Computed values

We ran r2SCAN+U on NiMnO(PO4) [C2/c] and found that its ρ_calc is 4.27 g/cc.
We ran r2SCAN+rVV10 on CuRbF₃ [#127] and found that its ΔEf is -2.4 eV per atom.
We ran r2SCAN meta-GGA on Bi₂Mn₂Ra [#139] and found that its volume is 31 Å³ per atom.
When AlF3 [Fd-3m] is calculated with r2SCAN meta-GGA, the bulk elastic modulus is 83 GPa. In experiments on AlF3 (R-3c), the bulk modulus is 53.06 GPa (powder, 295 K, diamond-anvil X-ray diffraction).